Computed values

With MACE-MPA-0 (machine-learned potential), we obtain for AgCu₂Zr in Fm3̄m an energy of formation of -0.1 eV per atom.
With DFT (r2SCAN), we obtain for Mg₂SO in P4/mmm an energy of formation of -2.0 eV per atom.
Calculations on WNbTe₄ in P6̄m2 with optB86b-vdW yield an energy of formation of -0.2 eV per atom.
Calculations on GaScN₂ in C2/m with DFT-PBEsol yield an energy of formation of -1.1 eV per atom.
With DFT-PBE, we obtain for geversite (PtSb₂) an energy of formation of -0.5 eV per atom. When it is measured, the formation enthalpy is -159.6 kJ/mol, or -0.5514 eV/atom (powder, high-temperature direct synthesis calorimetry).
Calculations on Hf3VCN3 in I4mm with DFT-PBEsol (remark: doubtful) yield an energy of formation of -1.7 eV per atom.
With rev-vdW-DF2, we obtain for HgZnSe2 in P-4m2 an energy of formation of -0.4 eV per atom.
Calculations on NbVLaO₆ in C2 with PBE+U yield an energy of formation of -3.2 eV per atom.
Calculations on Fe₃VN in Pm3̄m with MACE-MPA-0 (machine-learned potential) yield an energy of formation of -0.2 eV per atom.
Calculations on PbSnHfNbO6 in F-43m with DFT-PBEsol yield an energy of formation of -2.3 eV per atom.
With PBEsol+D3(BJ), we obtain for In₂PSb in P4̄m2 an energy of formation of 0.0 eV per atom.
With DFT-PBE, we obtain for Sn₃C₂Ge in I4̄m2 an energy of formation of 0.7 eV per atom.
Calculations on LuTaO4 in Pnc2 with DFT-PBEsol (remark: doubtful) yield an energy of formation of -3.3 eV per atom.
Calculations on CdPbSe₂ in P6̄m2 with PET-OMAD-S (machine-learned potential) (remark: doubtful: it includes the strain energy of another functional's geometry) yield an energy of formation of -0.3 eV per atom.
With DFT-PBE, we obtain for Sr₂Ge₂As₃Cl₃ in Cm an energy of formation of -1.0 eV per atom.
With DFT (r2SCAN), we obtain for Al₂YLaO₆ in P3̄m1 an energy of formation of -3.4 eV per atom.
Calculations on Al₃Cu₃Ir₂ in P6̄m2 with DFT-PBEsol yield an energy of formation of -0.3 eV per atom.
Calculations on ZrSe₂ in Pca2₁ with rVV10 yield an energy of formation of -1.2 eV per atom.
Calculations on In2AsSb in R3m with DFT (LDA) yield an energy of formation of -0.1 eV per atom.
With DFT (LDA), we obtain for AlIn₃P₂N₂ in Cm (remark: doubtful: it includes the strain energy of another functional's geometry) an energy of formation of -0.3 eV per atom.
Calculations on CoPdGe2 in P21 with DFT (r2SCAN) (remark: doubtful: it includes the strain energy of another functional's geometry) yield an energy of formation of -0.1 eV per atom.
With DFT (r2SCAN), we obtain for WV₂Ge₆ in C222 (remark: doubtful: it includes the strain energy of another functional's geometry) an energy of formation of 0.0 eV per atom.
With MACE-MPA-0 (machine-learned potential), we obtain for LaTiNSe2 in I212121 an energy of formation of -1.5 eV per atom.
Calculations on MoZrTe₈ in P422 with DFT-PBE (remark: doubtful: it includes the strain energy of another functional's geometry) yield an energy of formation of -0.3 eV per atom.